{"formula": "wurtzite GaN doped with Ge (6.25% of cation sites), charge-compensated by cation vacancies (2.08% of cation sites)", "case": "stress-free, Ga44Ge3N48 SQS supercell, one configuration", "xc": "LDA", "remark": "not checked against measurements", "unit-cell edge length a [angstrom]": 3.151, "lattice parameter c [angstrom]": 5.137}
{"formula": "Mg/O co-substituted zinc-blende Al0.67Sc0.33N with cation-site Mg and anion-site O fractions of 2.08% and 2.08% respectively", "case": "stress-free, Al31Sc16MgN47O SQS supercell, one configuration", "xc": "r2SCAN", "remark": "not checked against measurements", "unit-cell edge length a [angstrom]": 4.542}
{"formula": "rock-salt GaN co-doped with 16.7 at.% Ca and 16.7 at.% Hf (cation basis)", "case": "stress-free, Ga32Ca8Hf8N48 SQS supercell, one configuration", "xc": "r2SCAN+rVV10", "remark": "not checked against measurements", "unit-cell edge length a [angstrom]": 4.518}
{"formula": "HfO2 (polar orthorhombic, No. 29) doped with Y and Ta on 6.25% and 6.25% of the cation sites respectively", "case": "stress-free, Hf28Y2Ta2O64 SQS supercell, one configuration", "xc": "r2SCAN", "remark": "not checked against measurements", "unit-cell edge length a [angstrom]": 5.255, "b-axis lattice parameter [angstrom]": 5.042, "lattice parameter c [angstrom]": 5.071}
{"formula": "layered hexagonal GaN alloyed with Gd (8.33% of the cation sublattice), flat layers imposed", "case": "in-plane lattice fixed to that of wurtzite (0001) at +1% biaxial strain, one Ga44Gd4N48 special quasirandom structure", "xc": "r2SCAN", "remark": "not checked against measurements", "unit-cell edge length a [angstrom]": 3.275, "lattice parameter c [angstrom]": 5.081}
{"formula": "polar orthorhombic (space group No. 29) ZrO2 co-substituted with La (12.5% of cation sites) and Ce (6.25% of cation sites) plus compensating O-site vacancies (3.12% of O sites)", "case": "stress-free, Zr26La4Ce2O62 SQS supercell, one configuration", "xc": "PBEsol", "remark": "not checked against measurements; the polar phase is strongly distorted", "unit-cell edge length a [angstrom]": 5.276, "b-axis lattice parameter [angstrom]": 5.172, "lattice parameter c [angstrom]": 5.175}
{"formula": "lithium- and vanadium-codoped wurtzite AlN, with 16.7% and 16.7% of cation sites occupied, respectively", "case": "stress-free, Al32Li8V8N48 SQS supercell, one configuration", "xc": "LDA", "remark": "not checked against measurements", "unit-cell edge length a [angstrom]": 3.153, "lattice parameter c [angstrom]": 4.770}
{"formula": "Y3WB7", "sg": "Cmcm", "case": "axes a < c < b", "xc": "r2SCAN", "lattice parameter along the a axis [angstrom]": 3.468, "unit-cell parameter b [angstrom]": 15.998, "c [angstrom]": 9.484, "lab value": "a = 3.467, b = 15.952, c = 9.475 Å (diffraction, on the paper's own axes)"}
{"formula": "wurtzite ZnO with Cd on 16.7% of the cation sites", "case": "stress-free, one quasi-random Zn40Cd8O48 cell", "xc": "HSE06", "remark": "not checked against measurements", "unit-cell edge length a [angstrom]": 3.310, "lattice parameter c [angstrom]": 5.299}
{"formula": "polar orthorhombic ZrO2 (space group 29) with cation-site Ca at 3.12% and compensating O vacancies on 1.56% of the O sublattice", "case": "(001)-oriented film at +1% biaxial strain, single Zr31CaO63 special quasirandom structure", "xc": "r2SCAN", "remark": "not checked against measurements", "unit-cell edge length a [angstrom]": 5.341, "b-axis lattice parameter [angstrom]": 5.127, "lattice parameter c [angstrom]": 5.087}
{"formula": "HfO2 (polar orthorhombic, No. 29) doped with Y and Ta on 12.5% and 12.5% of the cation sites respectively", "case": "stress-free, Hf24Y4Ta4O64 SQS supercell, one configuration", "xc": "r2SCAN", "remark": "not checked against measurements", "unit-cell edge length a [angstrom]": 5.265, "b-axis lattice parameter [angstrom]": 5.053, "lattice parameter c [angstrom]": 5.085}
{"formula": "Al0.67Sc0.33N (wurtzite), Y content 16.7% of cation sites", "case": "(0001)-oriented film at -1% biaxial strain, single Al24Sc16Y8N48 special quasirandom structure", "xc": "LDA", "remark": "not checked against measurements", "unit-cell edge length a [angstrom]": 3.358, "lattice parameter c [angstrom]": 4.970}
{"formula": "ZnO (wurtzite), Mg content 66.7% of cation sites", "case": "(0001)-oriented film at -3% biaxial strain, single Mg32Zn16O48 special quasirandom structure", "xc": "r2SCAN", "remark": "not checked against measurements", "unit-cell edge length a [angstrom]": 3.165, "lattice parameter c [angstrom]": 5.280}
{"formula": "CaHfO3 perovskite", "case": "(001) epilayer with +1% biaxial strain, sp. gr. P21/m, pseudocubic a ≤ b", "xc": "r2SCAN+rVV10", "remark": "not checked against measurements", "unit-cell edge length a [angstrom]": 4.016, "unit cell parameter b [angstrom]": 4.016, "c [angstrom]": 3.957, "volume per f.u. [Å^3]": 63.78, "average cation–anion–cation bond angle between linked octahedra [degrees]": 146.6, "greatest deviation of any interaxial angle from 90° [degrees]": 1.9}
{"formula": "HfNiAl", "sg": "P-62m", "xc": "r2SCAN", "lattice parameter along the a axis [angstrom]": 6.835, "c [angstrom]": 3.433}
{"formula": "zinc-blende-type Al0.83Sc0.17N alloyed with La at a cation fraction of 8.33%", "case": "stress-free, Al36Sc8La4N48 SQS supercell, one configuration", "xc": "r2SCAN", "remark": "not checked against measurements", "unit-cell edge length a [angstrom]": 4.550}
{"formula": "Heusler LiNi2Sn", "xc": "RPBE", "remark": "the lattice has imaginary phonons at 295 K in one or more functionals", "lattice parameter along the a axis [angstrom]": 6.0716, "lab value": "a = 5.963 Å (diffraction)"}
{"formula": "YAu2Si2", "sg": "I4/mmm", "xc": "r2SCAN", "lattice parameter along the a axis [angstrom]": 4.2504, "c [angstrom]": 10.1706, "lab value": "a = 4.23, c = 10.18 Å (ThCr2Si2 type, X-ray powder diffraction)"}
{"formula": "layered hexagonal Al0.75Sc0.25N alloyed with In (4.17% of the cation sublattice), flat layers imposed", "case": "stress-free, Al34Sc12In2N48 SQS supercell, one configuration", "xc": "PBEsol", "remark": "not checked against measurements", "unit-cell edge length a [angstrom]": 3.418, "lattice parameter c [angstrom]": 4.283}
{"formula": "rock-salt GaN co-doped with 12.5 at.% Li and 12.5 at.% Nb (cation basis)", "case": "stress-free, Ga36Li6Nb6N48 SQS supercell, one configuration", "xc": "PBEsol", "remark": "not checked against measurements", "unit-cell edge length a [angstrom]": 4.262}
{"formula": "polar orthorhombic (Pca21) Hf0.5Zr0.5O2 with S on 3.12% of the anion sites", "case": "stress-free, Hf16Zr16O62S2 SQS supercell, one configuration", "xc": "PBEsol", "remark": "not checked against measurements", "unit-cell edge length a [angstrom]": 5.271, "b-axis lattice parameter [angstrom]": 5.071, "lattice parameter c [angstrom]": 5.067}
{"formula": "polar orthorhombic (Pca21) ZrO2 with La on 6.25% of the cation sites and Mo on 3.12% of the cation sites", "case": "stress-free, one quasi-random Zr29La2MoO64 cell", "xc": "HSE06", "remark": "not checked against measurements", "unit-cell edge length a [angstrom]": 5.329, "b-axis lattice parameter [angstrom]": 5.102, "lattice parameter c [angstrom]": 5.123}
{"formula": "Be-doped rocksalt Al0.75Sc0.25N with 6.25% cation substitution and charge-compensating vacancies on 2.08% of the nitrogen sites", "case": "stress-free, Al33Sc12Be3N47 SQS supercell, one configuration", "xc": "r2SCAN", "remark": "not checked against measurements", "unit-cell edge length a [angstrom]": 4.177}
{"formula": "LuPd2Ge", "sg": "Pnma", "case": "axis convention c < b < a", "xc": "r2SCAN", "lattice parameter along the a axis [angstrom]": 7.206, "unit-cell parameter b [angstrom]": 7.089, "c [angstrom]": 5.510}
{"formula": "Ca-Hf codoped zincblende GaN with 25% and 25% of the cations replaced, respectively", "case": "stress-free, Ga24Ca12Hf12N48 SQS supercell, one configuration", "xc": "LDA", "remark": "not checked against measurements", "unit-cell edge length a [angstrom]": 4.739}
{"formula": "HfO2 (polar orthorhombic, No. 29) doped with La and Ta on 6.25% and 6.25% of the cation sites respectively", "case": "stress-free, Hf28La2Ta2O64 SQS supercell, one configuration", "xc": "HSE06", "remark": "not checked against measurements", "unit-cell edge length a [angstrom]": 5.272, "b-axis lattice parameter [angstrom]": 5.072, "lattice parameter c [angstrom]": 5.096}
{"formula": "ZnO in the wurtzite structure", "case": "(0001) growth plane, 0% biaxial strain", "xc": "r2SCAN+rVV10", "remark": "not checked against measurements", "unit-cell edge length a [angstrom]": 3.225, "lattice parameter c [angstrom]": 5.197}
{"formula": "perovskite-phase SrTiO3 with La occupying 1 of the Sr sites and Ga occupying 1 of the Ti sites in 8 formula units", "case": "one SQS supercell relaxed to zero stress, P1 symmetry, pseudocubic a ≤ b ≤ c", "xc": "LDA", "remark": "not checked against measurements", "unit-cell edge length a [angstrom]": 3.839, "unit cell parameter b [angstrom]": 3.842, "c [angstrom]": 3.875, "volume per f.u. [Å^3]": 57.16, "average cation–anion–cation bond angle between linked octahedra [degrees]": 169.1, "greatest deviation of any interaxial angle from 90° [degrees]": 0.2}
{"formula": "Pd8In2Se", "sg": "P4/mmm", "xc": "r2SCAN", "lattice parameter along the a axis [angstrom]": 4.029, "c [angstrom]": 11.041, "lab value": "a = 4.005, c = 10.952 Å (powder diffraction)"}
{"formula": "magnesium- and germanium-codoped wurtzite AlN, with 12.5% and 12.5% of cation sites occupied, respectively", "case": "stress-free, Al36Mg6Ge6N48 SQS supercell, one configuration", "xc": "PBEsol", "remark": "not checked against measurements", "unit-cell edge length a [angstrom]": 3.147, "lattice parameter c [angstrom]": 5.038}
{"formula": "polar orthorhombic (Pca21) Hf0.5Zr0.5O2 with Sc on 6.25% of the cation sites and compensating vacancies on 1.56% of the O sites", "case": "(001) film at 0% biaxial strain, one quasi-random Hf15Zr15Sc2O63 cell", "xc": "r2SCAN", "remark": "not checked against measurements", "unit-cell edge length a [angstrom]": 5.257, "b-axis lattice parameter [angstrom]": 5.051, "lattice parameter c [angstrom]": 5.088}
{"formula": "polar orthorhombic (space group No. 29) ZrO2 co-substituted with Y (12.5% of cation sites) and Ge (6.25% of cation sites) plus compensating O-site vacancies (3.12% of O sites)", "case": "stress-free, Zr26Y4Ge2O62 SQS supercell, one configuration", "xc": "PBEsol", "remark": "not checked against measurements", "unit-cell edge length a [angstrom]": 5.243, "b-axis lattice parameter [angstrom]": 5.092, "lattice parameter c [angstrom]": 5.114}